As measured, CO2 (Pa-3) at ambient pressure has a Poisson's ratio of 0.26 (80 K). r2SCAN+D3(BJ) predicts that tetragonal CO2 (space group No. 136) (P = 4 GPa) has an elastic tensor component C33 of 48.60 GPa, an elastic tensor component C44 of 19.66 GPa and a VRH Poisson's ratio of 0.349.